When V3Ga2C [P4132] is calculated with DFT (r2SCAN), the net spin moment is 0.00 μB/atom.
When Ba3ZrNb2O9 [P-3m1] is calculated with DFT (r2SCAN) (remark: the magnetic order is undecided), the net spin moment is 0.03 μB/atom.
We ran DFT (r2SCAN) on tetragonal Ti2Zn2In [No. 83] and found that its ρ_calc is 6.80 g/cm3, its decomposition energy (negative if stable) is 87 meV per atom, its cohesive energy is 3.14 eV per atom and its DOS(E_F) is 0.46 per eV per atom.
We ran DFT (r2SCAN) on tetragonal TaAg3 [No. 139] (spin polarisation off) and found that its ρ_calc is 12.27 g/cm3, its cohesive energy is 3.65 eV per atom and its DOS(E_F) is 0.455 per eV per atom.
We ran DFT (r2SCAN) on the (010) surface of monoclinic TiTa5C3 [No. 12] and found that its vacuum work function is 3.84 eV.
We ran the RPA on formation and cohesion (on r²SCAN's orbitals) on hexagonal TiV2 [No. 191] (remark: from hcp Ti) and found that its RPA energy of formation ΔE_f is 0.13 eV per atom.
We ran G0W0@HSE06 on orthorhombic MgVO3 [No. 62] and found that its G0W0/HSE06 lowest spin-allowed direct bandgap is 2.12 eV, its splitting between majority- and minority-spin conduction band edges in HSE06-based G0W0 is 0.00 eV, its HSE06+G0W0 band gap is 1.96 eV and its energy separation between spin-up and spin-down valence band maxima from one-shot GW on HSE06 is 0.00 eV.
When triclinic La5Mo4O16 [No. 1] is calculated with r²SCAN+U, the atomic volume is 13.3 Å³/atom.
When monoclinic Ni4V6O15 [No. 15] is calculated with DFT (r2SCAN), the ρ_calc is 5.36 g/cm3, the decomposition energy (negative if stable) is 21 meV per atom and the cohesive energy is 5.75 eV per atom.
We ran r²SCAN+rVV10 on hexagonal Na2OsO4 [No. 189] and found that its ρ_calc is 6.18 g/cm3, its decomposition energy (negative if stable) is 6 meV per atom and its cohesive energy is 4.73 eV per atom.
We ran the RPA on a second structure type (on r²SCAN's orbitals) on tetragonal Zn2PI [No. 122] and found that its relative energy of the α-NaFeO2 structure type in the random-phase approximation is 266 meV per atom and its absolute RPA energy difference from the α-NaFeO2-type structure is 266 meV per atom.
When wurtzite-derived beryllium silicon nitride is calculated with r²SCAN, quasi-harmonic to first order, the r²SCAN orientation-averaged coefficient of linear thermal expansion at 300 K is 3.5 ppm/K, the mean linear CTE (300–1000 K, r2SCAN) is 5.9 ppm/K, the average Grüneisen parameter at 300 K (r2SCAN) is 0.95 and the r2SCAN thermal pressure coefficient at 300 K is 2.39 MPa/K.
We ran DFT (r2SCAN) on rhombohedral V5Ga2C3 [No. 166] and found that its ρ_calc is 6.38 g/cm3, its decomposition energy (negative if stable) is -1 meV per atom, its cohesive energy is 5.78 eV per atom and its DOS(E_F) is 0.51 per eV per atom.
When the (001) surface of tetragonal dimolybdenum nitride (Mo2N) [No. 141] is calculated with DFT (r2SCAN), the vacuum work function is 3.67 eV. When Mo2N (phase not stated) is measured, the work function is 5.33 eV.
We ran r²SCAN+rVV10 on monoclinic SbSe2 [No. 12] and found that its net spin moment is 0.00 μB/atom.
We ran G0W0@r²SCAN on triclinic CaPO3F·2H2O [No. 2] and found that its calculated direct bandgap E_g,dir (G0W0 with SOC) is 9.14 eV and its smallest vertical gap minus band gap by single-shot GW including spin-orbit effects is 0.08 eV.
We ran DFT (r2SCAN) on half-Heusler TiPdSn [No. 216] and found that its formation energy is -0.63 eV per atom.
We ran r²SCAN+U on monoclinic CoNb2(P2O7)3 [No. 14] and found that its ρ_calc is 3.19 g/cm3 and its decomposition energy (negative if stable) is -15 meV per atom.
We ran DFT (r2SCAN) on tetragonal BaNi2P2 [No. 139] and found that its formation energy is -0.89 eV per atom.
We ran hybrid DFT (HSE06) on CuBSeS [I212121] and found that its calculated bandgap energy is 2.58 eV.
We ran DFT (r2SCAN) on tetragonal Fe7Zn [No. 123] and found that its shear modulus is 51 GPa and its Young's modulus E is 137 GPa.
We ran DFT (r2SCAN) on tetragonal AgCd2AlTe4 [No. 121] and found that its high-frequency dielectric constant ε_∞ (r2SCAN) is 7.53.
When reidite (zirconium orthosilicate) is calculated with SCAN, the formation energy is -3.39 eV per atom. When ZrSiO4 (phase not stated) is measured, the formation enthalpy is -3.5147 eV/atom (298 K).
We ran hybrid DFT (HSE06) on tetragonal Li4WO5 [No. 79] and found that its calculated min. direct gap is 4.91 eV. As measured, Li4WO5 (P-1) has an optical gap of 4.12 eV (powder, absorption onset in UV-Vis diffuse reflectance).
When the (01-14) surface of trigonal Sc3Cu2Ga [No. 164] is calculated with DFT (r2SCAN), the γ_surf is 1.40 J/m2.
When C15 ScCo2 (spin polarisation off) is calculated with DFT (r2SCAN), the bulk modulus K is 177 GPa.
We ran hybrid DFT (HSE06) on monoclinic CsTe2S4 [No. 14] and found that its calculated min. direct gap is 1.53 eV and its bandgap calculated with spin–orbit coupling (SOC) is 1.52 eV.
We ran AFQMC on cohesion (with the RPA's size correction) on Sr2MgWO6 [I4/m] and found that its auxiliary-field QMC cohesive energy E_coh is 6.03 eV per atom and its relative correlation contribution to the cohesive energy is 40 %.
When orthorhombic Ba4Ti3O10 [No. 42] is calculated with r²SCAN+rVV10, harmonic, the lowest zone-centre optical mode frequency calculated with r2SCAN (negative if imaginary) is 64 cm^-1, the highest zone-centre mode frequency from r²SCAN, neglecting LO–TO splitting is 659 cm^-1, the lowest cell-doubling phonon frequency (r2SCAN, negative if imaginary) is 28 cm^-1, the wavenumber of the largest imaginary mode at the r²SCAN level (written as negative, 0 if absent) is 0 cm^-1, the ω_max (r2SCAN) is 771 cm^-1 and the average phonon frequency (r2SCAN) is 304 cm^-1.
We ran r²SCAN+rVV10 on tetragonal SrPd2Ge2 [No. 139] and found that its atomic volume is 19.6 Å³/atom.
When sulvanite Cu3VS4 [No. 215] is calculated with the RPA on a reaction (on r²SCAN's orbitals), the ΔE_RPA for loss of S(s) is 0.99 eV per S atom.
We ran DFT (r2SCAN) on the (100) surface of tetragonal ZnGaAlS4 [No. 82] and found that its E_vac − E_VBM is 6.53 eV.